IrCoTi$_2$ (P4/mmm) by r²SCAN => sizes of spin moments (with spin-orbit coupling, Co) 1.60 μB
CaZn9Al2 (I41/amd) by r²SCAN => states at the Fermi level 0.27 per eV per atom
VAl$_2$MgO$_6$ (P1) by r2SCAN+U => magnetisation 0.13 T
ZnAu$_2$Ag$_6$ (C2/m) by r²SCAN => states at the Fermi level per eV per atom of its element (Ag 4d) 0.036, states at the Fermi level per eV per atom of its element (Au 5d) 0.069, states at the Fermi level per eV per atom of its element (Zn 3d) 0.005
C38H8F20Mo2N2O8 (P-1) by r2SCAN+rVV10 => nearest neighbours (H–C) 1.08 Å, nearest neighbours (C–O) 1.26 Å, nearest neighbours (C–F) 1.32 Å, nearest neighbours (N–C) 1.34 Å, nearest neighbours (C–C) 1.38 Å, nearest neighbours (Mo–O) 2.06 Å
AlMg$_2$Sc (Cmcm) by r²SCAN => unscreened plasma energy of free electrons 3.74 eV, least unscreened plasma energy over polarisations 3.37 eV, lowest plasmon 12.91 eV, plasmonic quality −ε1/ε2 at 633 nm 0.38, sunlight absorbed by an opaque piece 39 %, daylight through a 10 nm film 24 %
AuVNb (P$\bar{1}$) by r²SCAN => elastic constant (C24) 7.3 GPa, elastic constant (C25) -3.6 GPa, elastic constant (C26) -6.5 GPa, elastic constant (C34) 0.0 GPa, elastic constant (C35) 0.8 GPa, elastic constant (C36) 7.8 GPa
Cs$_3$Bi$_2$Cl$_9$ (cesium nonachlorodibismuthate) (P$\bar{3}$m1) by r2SCAN with spin–orbit coupling => r2SCAN gap with the coupling 2.32 eV; vs observed: Cs3Bi2Cl9 (Pnma): optical gap = 3.02 eV (UV-vis absorption)
L21 AlHfRh$_2$ by r²SCAN => colour CIELAB (L*) 70, colour CIELAB (a*) 8, colour CIELAB (b*) 9, colour CIELAB (C*) 12
CrLiNa$_2$H$_6$ (Fm$\bar{3}$m) by r2SCAN shifted to the HSE06 gap => refractive index at long wavelengths 1.80, electronic permittivity 3.22, refractive index at 589 nm 1.84, Abbe number 27, onset of direct absorption at 1 per μm 5.24 eV, theoretical onset above band gap 0.36 eV
TmAlSi (Cmcm) by r²SCAN => mean Bader basin volume (Tm) 15.9 Å³, mean Bader basin volume (Al) 13.0 Å³, mean Bader basin volume (Si) 27.5 Å³
Rh$_2$CrV (P4/mmm) by r²SCAN => interband ε2 (0.5 eV) 67, interband ε2 (0.75 eV) 62, interband ε2 (1 eV) 71, interband ε2 (1.25 eV) 71, interband ε2 (1.5 eV) 54, interband ε2 (2 eV) 40
BrCl (Cmcm) by r2SCAN+rVV10 => electron density of states mass 3.5 m_e, effective density of conduction states at 300 K 1.7e+20 per cm³, distance to the next conduction band 0.00 eV, hole mass 1.7 m_e, hole density of states mass 3.0 m_e, effective density of valence states at 300 K 1.3e+20 per cm³
sulvanite-type copper tantalum sulfide by r2SCAN shifted to the HSE06 gap => onset of direct absorption at 10 per μm 3.55 eV, direct absorption at 589 nm 0.00 per μm, efficiency of an ideal solar cell 0.5 μm thick by direct absorption 1.2 %
Co$_2$Y$_5$B$_6$ (R$\bar{3}$m) by r²SCAN => states at the Fermi level per eV per atom of its element (Y 4d) 0.54, states at the Fermi level per eV per atom of its element (Co 3d) 0.43, states at the Fermi level per eV per atom of its element (B 2p) 0.080
SnAl$_2$Zn$_2$ (I4/mmm) by r²SCAN => width of hyperbolic range 0.00 eV, mean interband ε2 from 800 to 2500 nm 65
InNi$_2$Zr$_2$ (P4/mbm) by r²SCAN => quadrupole coupling size (Ni) 19.6 MHz, highest NQR line (Ni) 10.4 MHz, field gradient Vzz (In) 11.4 ×10²¹ V/m², field gradient's asymmetry (In) 0.00, quadrupole coupling size (In) 213 MHz, highest NQR line (In) 35.5 MHz
Ga$_2$ZnZr$_2$ (C2/m) by r²SCAN => interband ε2 (0.5 eV) 69, interband ε2 (0.75 eV) 35, interband ε2 (1 eV) 29, interband ε2 (1.25 eV) 22, interband ε2 (1.5 eV) 19, interband ε2 (2 eV) 19
MnSrSb$_2$ (P4/nmm) by r2SCAN+rVV10 => density 5.75 g/cm³
LaCo3Si7 (R-3c) by r²SCAN => mean interband ε2 from 800 to 2500 nm 21
AlMg$_6$Ba$_2$ (C2/m) by r²SCAN => resistivity times mean free path along worst axis 24.2 ×10⁻¹⁶ Ω m²
RaBePO$_4$F (Cc) by r2SCAN shifted to the HSE06 gap => refractive index at long wavelengths 1.65, electronic permittivity 2.71, refractive index at 589 nm 1.66, birefringence at long wavelengths 0.008, birefringence at 589 nm 0.009, Abbe number 86
NiAu14Sn (Amm2) by r²SCAN => theoretical band gap 0.00 eV
Ti$_5$Fe$_{11}$O$_{24}$ (P1) by r2SCAN+U => volume 10.4 Å³/atom